Simulation summary

Calculations on AgAuSc<sub>2</sub>O<sub>4</sub> (space group Pmmn) with DFT (r2SCAN) yield an enthalpy of formation of -2.5 eV atom⁻¹. With hybrid DFT (HSE06), we obtain for HfAl<sub>4</sub>C<sub>4</sub> (space group P-3m1) a calculated bandgap of 0.5 eV. Calculations on Ba<sub>3</sub>SnSeS<sub>3</sub> (space group R3m) with DFT (r2SCAN) yield a crystallographic density D<sub>x</sub> of 4.40 g cm⁻³, a formation energy with respect to competing phases of 20 meV/atom and a crystal binding energy relative to isolated atoms of 4.53 eV atom⁻¹. With DFT (r2SCAN), we obtain for LiCa<sub>6</sub>Nb<sub>16</sub>O<sub>32</sub> (space group P2) a volume per atom of 13 Å³ per atom. With DFT (r2SCAN), we obtain for Nb<sub>9</sub>O (space group P-3m1) a magnetization M of 0.0 μ_B/atom. Calculations on Cu<sub>2</sub>Ga<sub>2</sub>TeS<sub>3</sub> (space group C2) with DD-r2SCANH with spin-orbit coupling yield a calculated bandgap of 1.7 eV. Calculations on the (131) surface of LaNiSn2 (space group Cmcm) (no spin) with DFT (r2SCAN) yield a work function Φ of 3.9 eV. With the study of doping limits (r2SCAN, against HSE06's band edges), we obtain for ZnAu<sub>2</sub>O<sub>4</sub> (space group C2/m) a lowest Fermi level attainable by p-type doping, referenced to the VBM of 0.41 eV and an n-type pinning energy below the CBM of -0.01 eV. Calculations on Se<sub>2</sub>S<sub>7</sub> (space group P3<sub>1</sub>) with hybrid DFT (HSE06) yield a calculated minimum vertical gap between the valence and conduction bands of 2.90 eV. Measurements on BeCO3 (phase not stated) find a formation enthalpy of -245 kcal/mol (298.15 K). Calculations on BeCO3 (space group R-3c) with DFT (r2SCAN) yield an enthalpy of formation of -1.8 eV atom⁻¹. Calculations on Cu<sub>3</sub>GaAl<sub>10</sub>O<sub>18</sub> (space group C2/m) with DFT (r2SCAN) yield a DOS effective mass of electrons m<sub>de</sub> of 0.59 mₑ, a valence-band DOS effective mass of 12.86 mₑ, a minimum energy separation to the next conduction band for states near the CBM of 0.70 eV, a smallest principal value of the conduction-band effective mass tensor of 0.44 mₑ, a maximum directional electron effective mass of 0.73 mₑ and an abs(E<sub>c</sub>↑ − E<sub>c</sub>↓) of 0.00 eV. Calculations on HfMo<sub>3</sub>O<sub>8</sub> (space group P3m1) with hybrid DFT (HSE06) yield a magnetization M of 0.0 μ_B/atom. Calculations on Na<sub>8</sub>SrZnW<sub>2</sub>N<sub>8</sub> (space group C2) with hybrid DFT (HSE06) yield an enthalpy of formation of -0.4 eV atom⁻¹. Calculations on SbB<sub>3</sub>N<sub>3</sub>F<sub>3</sub> (space group P1) with r2SCAN+rVV10 yield a volume per atom of 12 Å³ per atom. Calculations on Rb<sub>2</sub>GdScO<sub>4</sub> (space group P2/m) with an estimate of Ce³⁺'s light (r2SCAN+U ΔSCF and a learned potential's force constants, scaled to measurement) yield an estimated Ce³⁺ 5d–4f photoluminescence (PL) energy of 1.66 eV. Calculations on the LaNi<sub>2</sub>Zn<sub>3</sub>(20-21) surface (space group P6/mmm) (ISPIN = 1) with DFT (r2SCAN) yield a work function Φ of 3.6 eV. Calculations on TlPb<sub>2</sub>Cl<sub>5</sub> (space group P2<sub>1</sub>/c) with r2SCAN+rVV10 yield an enthalpy of formation of -1.4 eV atom⁻¹. Calculations on TlCoRhO<sub>4</sub> (space group Pnma) with DFT (r2SCAN) yield a B<sub>0</sub> of 61 GPa. With DFT (r2SCAN), we obtain for Ti<sub>4</sub>Re<sub>3</sub>Pd (space group P4/mmm) a modulus of rigidity of 89 GPa and a Young's modulus of elasticity of 236 GPa. Calculations on BaCa<sub>4</sub>Te<sub>5</sub> (space group R-3m) with hybrid DFT (HSE06) yield a calculated bandgap of 2.1 eV. With DFT (r2SCAN), we obtain for the (221) surface of Heusler MgNi2In (space group Fm-3m) (no spin) a work function Φ of 4.0 eV. In experiments on FeAl (Pm-3m), the bulk modulus is 152 GPa. Calculations on FeAl (iron monoaluminide) (space group Imma) with DFT (r2SCAN) yield a B<sub>0</sub> of 138 GPa. Calculations on CsC8Bi3 (space group P21/m) with r2SCAN+rVV10 yield a volume per atom of 21 Å³ per atom. In experiments on LiGaO2 (Pna21), the volume is 10.75 Å³/atom (diffraction). With DFT (r2SCAN), we obtain for β-lithium gallium oxide a volume per atom of 11 Å³ per atom. With DFT (r2SCAN), we obtain for K<sub>2</sub>InCr<sub>2</sub>HfS<sub>8</sub> (space group C2/m) a calculated bandgap of 0.0 eV. Calculations on CuMg<sub>15</sub>Ni<sub>16</sub>O<sub>32</sub> (space group I4/mmm) with r2SCAN+U (remark: the magnetic order is undecided) yield a magnetization M of 0.0 μ_B/atom. Calculations on NiSn2F6 (space group Pa-3) with r2SCAN+U yield an enthalpy of formation of -2.4 eV atom⁻¹. With DFT (r2SCAN), we obtain for Ta<sub>4</sub>AsS (space group P4mm) a magnetization M of 0.0 μ_B/atom. With DFT (r2SCAN), we obtain for MgScTi2CN3 (space group P4/mmm) a volume per atom of 10 Å³ per atom. Calculations on the (101) surface of Mg4Ni3O8 (space group I4/mmm) with DFT (r2SCAN) yield a surface energy per unit area of 2.4 J m⁻². With the study of doping limits (r2SCAN, against HSE06's band edges), we obtain for MgZnSiO<sub>4</sub> (space group I2<sub>1</sub>2<sub>1</sub>2<sub>1</sub>) a lowest Fermi level attainable by p-type doping, referenced to the VBM of 1.13 eV and an n-type pinning energy below the CBM of 0.17 eV. With DD-r2SCANH with spin-orbit coupling, we obtain for Y<sub>2</sub>ZnF<sub>8</sub> (space group P2<sub>1</sub>/c) an E<sub>g</sub>^dir − E<sub>g</sub> (DD-r2SCANH) of 0.00 eV.